Calculated properties

rigid-ion Morse (force field) predicts that Mg3ZnO4 [R-3m] has a G_Hill of 103.6 GPa, a polycrystalline Young's modulus (Hill) of 259.2 GPa, an E − E(P3m1) of -128.7 meV per atom, a Poisson's ratio (Hill) of 0.251, a polycrystalline longitudinal sound velocity of 8.355 km/s and a polycrystalline transverse sound velocity of 4.818 km/s.
MACE-MPA-0 (machine-learned potential) gives Co2CuNi [P4/mmm] a G_Hill of 91.81 GPa, a polycrystalline Young's modulus (Hill) of 237.1 GPa, a C11 of 263.2 GPa, a C12 of 165.7 GPa, a C13 of 142.0 GPa and a C33 of 277.2 GPa.
SevenNet-l3i5 (machine-learned potential) gives SnCd2Se2Te [P-3m1] a G_Hill of 19.68 GPa, a polycrystalline Young's modulus (Hill) of 52.51 GPa, a C11 of 77.00 GPa, a C12 of 39.84 GPa, a C13 of 41.68 GPa and a C33 of 74.02 GPa.
SevenNet-0 (machine-learned potential) gives tetragonal rutile tin dioxide a G_Hill of 77.34 GPa, a polycrystalline Young's modulus (Hill) of 201.1 GPa, a C11 of 206.8 GPa, a C12 of 136.6 GPa, a C13 of 128.7 GPa and a C33 of 339.7 GPa. Experimentally, it has a shear modulus of 101.7 GPa, a Young's modulus of 263 GPa (298 K), a C11 of 261.7 GPa (cassiterite (rutile structure), 298 K), a C12 of 177.2 GPa (cassiterite (rutile structure), 298 K), a C13 of 155.5 GPa (cassiterite (rutile structure), 298 K) and a C33 of 449.6 GPa (single crystal).
LDA predicts that HgZnSTe [R3m] has a G_Hill of 20.24 GPa, a polycrystalline Young's modulus (Hill) of 55.56 GPa, a C11 of 105.7 GPa, a C12 of 60.68 GPa, a C13 of 50.71 GPa and a C33 of 118.6 GPa.
PET-OMat-S (machine-learned potential) predicts that ordered In0.5Ga0.5N [P-4m2] has a G_Hill of 76.26 GPa, a polycrystalline Young's modulus (Hill) of 193.6 GPa, a C11 of 260.5 GPa, a C12 of 47.24 GPa, a C13 of 109.4 GPa and a C33 of 208.2 GPa.
LDA gives AsB2N [P3m1] a G_Hill of 139.1 GPa, a polycrystalline Young's modulus (Hill) of 339.2 GPa, a C11 of 369.1 GPa, a C12 of 133.4 GPa, a C13 of 55.08 GPa and a C33 of 604.8 GPa.
MACE-MPA-0+D3(BJ) (machine-learned potential) gives InGaSeTe [P-3m1] a G_Hill of 12.17 GPa, a polycrystalline Young's modulus (Hill) of 30.92 GPa, a C11 of 52.53 GPa, a C12 of 16.91 GPa, a C13 of 10.44 GPa and a C33 of 30.29 GPa.
PET-OMat-S (machine-learned potential) gives Br3Cs2Ge2I3 [Cm] a G_Hill of 4.51 GPa, a polycrystalline Young's modulus (Hill) of 11.41 GPa, a Poisson's ratio (Hill) of 0.264, a polycrystalline longitudinal sound velocity of 1.880 km/s, a polycrystalline transverse sound velocity of 1.065 km/s and a Debye temperature from elastic constants of 100.6 K.
SevenNet-l3i5 (machine-learned potential) predicts that InSSeTl [R3m] has a G_Hill of 17.50 GPa, a polycrystalline Young's modulus (Hill) of 46.20 GPa, a C11 of 66.60 GPa, a C12 of 33.40 GPa, a C13 of 30.16 GPa and a C33 of 65.32 GPa.
PET-OMAD-S+D3(BJ) (machine-learned potential) gives Ga6P4SbAs [Cm] a G_Hill of 42.44 GPa, a polycrystalline Young's modulus (Hill) of 107.2 GPa, a Poisson's ratio (Hill) of 0.263, a HV (empirical estimate) of 6.409 GPa, a polycrystalline longitudinal sound velocity of 5.210 km/s and a polycrystalline transverse sound velocity of 2.957 km/s.
PET-OMat-S (machine-learned potential) gives CoPtSi2 [P4/mmm] (remark: doubtful: it relaxed to a cell whose proportions differ from the given one's by over 8%) a G_Hill of 13.00 GPa, a polycrystalline Young's modulus (Hill) of 38.13 GPa, a C11 of 196.0 GPa, a C12 of 176.6 GPa, a C13 of 180.4 GPa and a C33 of 226.6 GPa.
PET-MAD-S 1.6 (machine-learned potential) predicts that ordered Sn0.25Si0.75 [P-4m2] has a G_Hill of 41.56 GPa, a polycrystalline Young's modulus (Hill) of 104.7 GPa, a C11 of 133.1 GPa, a C12 of 32.08 GPa, a C13 of 51.55 GPa and a C33 of 114.2 GPa.
PET-MAD-S 1.6+D3(BJ) (machine-learned potential) gives N5Sc4Y [I4/mmm] a G_Hill of 158.3 GPa, a polycrystalline Young's modulus (Hill) of 369.4 GPa, a C11 of 392.8 GPa, a C12 of 85.28 GPa, a C13 of 76.32 GPa and a C33 of 401.2 GPa.
SevenNet-0 (machine-learned potential) predicts that AuGaSn2O6 [R3] has a G_Hill of 28.29 GPa, a polycrystalline Young's modulus (Hill) of 79.26 GPa, a C11 of 237.3 GPa, a C12 of 133.9 GPa, a C13 of 86.87 GPa and a C33 of 156.6 GPa.
PET-OMat-S (machine-learned potential) predicts that TaTiSiGe [Pm] has a G_Hill of 74.79 GPa, a polycrystalline Young's modulus (Hill) of 193.9 GPa, a Poisson's ratio (Hill) of 0.296, a polycrystalline longitudinal sound velocity of 5.460 km/s, a polycrystalline transverse sound velocity of 2.937 km/s and a Debye temperature from elastic constants of 389.2 K.